DFT results

At the MACE-MPA-0 (machine-learned potential) level, EuMg₅ [C2/m] (remark: doubtful: it relaxed to a cell whose proportions differ from the given one's by over 8%) shows a volume per atom of 26.1 A^3/atom. Measurements on EuMg5 (P63/mmc) find a volume of 28.07 Å³/atom (diffraction).